Tb4Si3S12 (P21/c): calculated and measured properties

### Volume
| source | value | notes |
|---|---|---|
| r2SCAN | 23.15 Å³/atom | calculated |
| measured | 22.68 Å³/atom | diffraction |